According to PBEsol, the (100) surface of IrCo2Pt (P4/nmm) (5.6 Å film) has an average DOS within approximately ±0.2 eV of the Fermi level of 1.695 states/eV per atom, a DOS spin polarization near EF of -31.06 % and a largest local magnetic moment (spin contribution) of 1.918 μB.
According to EAM (force field), hcp Ag (P63/mmc) has a volume per atom of 17.1 Å³ per atom. In the lab, Ag (P63/mmc) shows a volume of 17.81 Å³/atom (diffraction).
According to r²SCAN, a tin-on-silicon substitution (SnSi) in Ge2 Hf1 N8 Si3 (#166) (site fraction 1/6) (remark: doubtful: two programs disagree under PBEsol) has a substitution energy of 3.74 eV.
At the PBEsol level, InSnBi (I4mm) shows a lowest zone-center optical phonon frequency (negative if imaginary) of 42.03 cm^-1.
At the HSE06 level, Cr1 F6 In1 Sc1 (#5) shows a largest local magnetic moment (spin contribution) of 3.341 μB.
At the BLYP level, a (010) thin film of Mo1 Nb3 Ru2 (roughly 13 Å in thickness, a {110} face of the cubic parent, outermost ruthenium substituted with rhodium) shows a work function of 3.68 eV.
At the HSE06 level, a bismuth-on-magnesium substitution (BiMg) (site 2 of 2) in ordered Mg₀.₇₅Hg₀.₂₅S (#31) (site fraction 1/12) shows a calculated widest band gap in the vicinity of the Fermi level of 1.327 eV, a calculated HOMO-LUMO gap of 1.036 eV, a net magnetic moment of the simulation cell (spin only) of 1 μB and a largest local magnetic moment (spin contribution) of 0.380 μB.
At the r²SCAN+D3(BJ) level, a neutral platinum vacancy (VPt) (next to 6 Se) in Hf2 Pt2 S3 Se5 (#156) (48-site supercell) shows a mean outward displacement of first-shell atoms from the defect site of -0.130 Å and a maximum displacement of a host atom from its unrelaxed position of 0.888 Å.
At the HSE06 level, ThCr2Si2-type RbCo₂Se₂ (101) (11.0 Å slab) (remark: doubtful: it includes the strain energy of another functional's geometry) shows a surface energy of 0.26 J m-2.
At the SOGGA level, Ga1 Hf3 O1 (#63) shows a volume per atom of 15.8 Å³ per atom.
According to PBEsol, a neutral O vacancy (next to 2 Bi and 2 Sc) in LaSc2BiO6 (Pmm2) (30-atom cell, from the pure elements) has a defect formation energy of 4.14 eV.
At the SCAN level, the (110) surface of In2SbBi (I-42d) (7.0 Å film) (remark: doubtful: it includes the strain energy of another functional's geometry) shows a surface energy of 0.43 J m-2.
According to rev-vdW-DF2, Ca1 Nb2 Pt2 (#69) has an average DOS within approximately ±0.4 eV of the Fermi level of 1.046 states/eV per atom.
According to SCAN+rVV10, Hf4 S5 Se1 Te2 (#6) (remark: doubtful: the gap is so narrow that the bands may be crossed or inverted) has a calculated minimum vertical band gap of 0.294 eV.
According to r²SCAN, Ge1 Y1 Zr1 (#139) has a lattice parameter a of 4.152 Å and a c-axis lattice parameter of 15.97 Å.
According to N12, In6 La5 Sr1 (001) (#71) (8.3 Å slab) has an average DOS within approximately ±0.2 eV of the Fermi level of 1.450 states/eV per atom.